First-principles data

- B2PAs (Pm): HSE06@PBE calculated bandgap energy 1.78 eV
- Ga2SeS (P-3m1): MACE-MPA-0+D3(BJ) (machine-learned potential) volume 23.5 A^3/atom
- Ru (Im-3m): PBEsol calculated bandgap energy 0.00 eV [expt.: Ru (P63/mmc): band gap = 0 eV (a metal, no gap)]
- tantalum iridium telluride (TaIrTe4), sheet, +1% biaxial strain in its plane: PBEsol E_vac − E_CBM 4.42 eV
- rock-salt HfC (Fm-3m): PBE unit-cell parameter a 4.652 angstrom, D_calc 12.57 g/cm3, average nearest-neighbor distance 2.326 angstrom, minimum first-shell coordination distance d_min of C 2.326 angstrom, longest center-to-vertex distance in the C coordination polyhedron 2.326 angstrom [expt.: a = 4.64 Å (powder, X-ray diffraction), density = 12.3 g/cm³ (rocksalt, 298 K)]
- LiCoOSe (R3m), at 4.5 GPa: PBEsol relative volume change -7.117 %
- Ti4CN3 (C2/m), +0.8% uniaxial strain along [100]: PET-OMat-S (machine-learned potential) E_strained − E_unstrained 0.782 meV/atom, uniaxial normal stress (compression negative) 3.208 GPa
- GaAlNP (Cm), -1% biaxial strain in the (010) plane: HSE06@PBE calculated minimum direct band gap 1.075 eV
- bismuth scandate (BiScO3) (P3m1): GW (G₀W₀@PBE) calculated bandgap energy 1.73 eV
- hafnium silicate (HfSiO4) (Cmmm), +1.5% shear strain between [010] and [100]: PBEsol calculated minimum direct band gap 1.801 eV
- platinum (Pt): r2SCAN elastic constant C44 63.10 GPa, ν_VRH 0.405, longitudinal sound speed in the polycrystalline material 4.048 km/s, shear sound speed (polycrystalline) 1.616 km/s, Debye temperature ΘD from the average sound velocity 219.4 K [expt.: C44 = 76.5 GPa (fcc), Poisson's ratio = 0.39 (298 K), longitudinal speed of sound = 3.96 km/s (298 K), transverse speed of sound = 1730 m/s (293 K), Debye temperature = 229 K]
- C15 TaV2: optB88-vdW electronic DOS g(EF) 1.898 states/eV per atom
- Ba2ZrTe4 (I4/mmm), -0.8% biaxial strain in the (001) plane: PBE E_strained − E_unstrained 1.236 meV/atom, average in-plane normal stress (+ tensile, − compressive) -0.608 GPa
- W3Ge2Si4 (Fmm2): r2SCAN volume 14.0 A^3/atom
- Fe2Co3Pd3 (P4mm), on the lattice of Fe2Co3Ni3: PBEsol (remark: doubtful) electronic density of states near the Fermi level (within about 0.2 eV) 0.689 states/eV per atom, spin polarization around the Fermi energy -36.96 %
- MoReCo2P2 (Pmn21): PET-OMat-S (machine-learned potential) bulk modulus B0 252 GPa
- In5GaPBi5 (Pmm2): PBE+D3(BJ) D_calc 8.594 g/cm3, average nearest-neighbor distance 2.993 angstrom, unit-cell parameter a 4.776 angstrom, cell length b 4.779 angstrom, c 14.56 angstrom, average distance from the P site to its 4 nearest neighbors 2.773 angstrom
- MoCoAl10 (R-3), -1.5% uniaxial strain along [1-100]: LDA electronic density of states near the Fermi level (within about 0.4 eV) 0.455 states/eV per atom, E_strained − E_unstrained 1.037 meV/atom, uniaxial normal stress (compression negative) -1.692 GPa
- In6CrO12 (R-3): PBE (remark: doubtful: it includes the strain energy of another functional's geometry) formation energy -1.46 eV atom⁻¹
- TiTaC2 (R-3m), -1% uniaxial strain along [0001]: WC electronic density of states near the Fermi level (within about 0.2 eV) 0.290 states/eV per atom, Fermi-surface average of vF 6.780 10⁵ m/s
- SnGe2N4 (Pm), -0.75% uniaxial strain along [100]: PBE volume 13.9 A^3/atom
- zinc-blende SnC (F-43m): vdW-DF-C09 calculated minimum direct band gap 0.778 eV
- anatase titanium dioxide, at 12 GPa: PBEsol unit-cell parameter a 3.747 angstrom, c 9.106 angstrom, D_calc 4.150 g/cm3, average nearest-neighbor distance 1.902 angstrom, minimum first-shell coordination distance d_min of O 1.902 angstrom, longest center-to-vertex distance in the O coordination polyhedron 1.950 angstrom [expt.: TiO2 (anatase, I41/amd) at ambient pressure: a = 3.78, c = 9.52 Å, density = 3.84 g/cm³ (specific gravity)]
- W2Sn2S3Se5 (Pm): PBE+D3(BJ) D_calc 6.974 g/cm3, average nearest-neighbor distance 2.504 angstrom, unit-cell parameter a 6.686 angstrom, cell length b 3.421 angstrom, c 11.41 angstrom, lattice parameter β (conventional cell) 90.31 degrees